First-principles data

r2SCAN meta-GGA gives the (100) surface of Ti2NiZn5 (I4/mmm) (3.8 Å film) a magnetic moment of 0.4 μB/atom.
HSE06 hybrid DFT predicts that the (010) surface of CoCrP2 (P21/m) (6.1 Å film) has a magnetic moment of 0.6 μB/atom.
PBEsol+SOC predicts that Mn1 O4 Ti1 (I-4m2) has a magnetic moment of 0.5 μB/atom.
r2SCAN meta-GGA predicts that a (110)-oriented surface of Co1 Ga2 Ir1 (P4/mmm) (8.3 Å film) has a magnetic moment of 0.2 μB/atom.
HSE06 hybrid DFT predicts that a (110)-oriented surface of Fe1 Mg1 Sc2 (P4/mmm) (4.4 Å film) has a magnetic moment of 0.3 μB/atom.
In experiments on Mn2CoSb (F-43m), the saturation moment per atom is 0.98 μB (polycrystal, 5 K, SQUID). r2SCAN meta-GGA predicts that inverse Heusler Mn2CoSb (remark: doubtful: the run may have ended in a false, metastable or unconverged electronic or spin state) has a magnetic moment of 1.6 μB/atom.
rMS-RPBEl predicts that Heusler HoAu2In has a magnetic moment of 0.9 μB/atom.
HISS predicts that a (010)-oriented surface of Ni5 Ru1 (Pmmn) (7.5 Å film) has a magnetic moment of 1.1 μB/atom.